compound & space group & case & method & remark & result & measured \\
\hline
chalcopyrite CGSe & I$\bar{4}$2d & - & r2SCAN & - & lattice constant a 5.610 Å; lattice constant c 11.10 Å; density 5.536 g/cm³; mean distance to the nearest neighbour 2.415 Å; shortest distance between two atoms 2.409 Å & a = 5.618 Å, density 5.56 g/cm³ (chalcopyrite) \\
ordered Mg$_{0.25}$Cd$_{0.5}$Hg$_{0.25}$S & Pm & - & r2SCAN & - & lattice constant a 6.725 Å; lattice constant b 4.141 Å; lattice constant c 7.137 Å & - \\
ordered Mg$_{0.4}$Cd$_{0.6}$Te & Cm & manganese on the cadmium site (site 1 of 3), on 1 of 9 sublattice sites & r2SCAN & - & lattice constant a 15.26 Å; lattice constant b 4.606 Å; lattice constant c 11.26 Å; mean distance from the doped site to its 4 nearest neighbours 2.748 Å; change in volume per atom -0.728 % & - \\
β-trilithium tantalate & - & niobium on the tantalum site, on 1 of 4 sublattice sites & r2SCAN & - & lattice constant a 8.476 Å; lattice constant b 8.494 Å; lattice constant c 9.279 Å; mean distance from the doped site to its 6 nearest neighbours 2.011 Å; change in volume per atom -0.061 % & - \\
ordered CdS$_{0.25}$Se$_{0.5}$Te$_{0.25}$ & Amm2 & - & HSE06 & - & lattice constant a 4.372 Å; lattice constant b 8.757 Å; lattice constant c 12.37 Å; density 5.380 g/cm³; mean distance to the nearest neighbour 2.629 Å; mean distance from Cd to its 4 nearest neighbours 2.682 Å & - \\
TaW$_{4}$Mo$_{3}$ & Pmmm & chromium on the molybdenum site (site 1 of 2), on 1 of 12 sublattice sites & r2SCAN & - & lattice constant a 3.162 Å; lattice constant b 4.483 Å; lattice constant c 8.974 Å; mean distance from the doped site to its 8 nearest neighbours 2.699 Å; change in volume per atom -0.737 % & - \\
FeIr$_{3}$ & Pm$\bar{3}$m & - & r2SCAN & - & lattice constant a 3.811 Å & a = 3.792 Å (chengdeite) \\
A15 Cr3Rh & Pm-3n & Sc substituting for Cr, 1 in 24 & PBEsol & doubtful & lattice constant a 4.604 Å; mean distance from the doped site to its 14 nearest neighbours 2.733 Å; change in volume per atom 2.038 % & - \\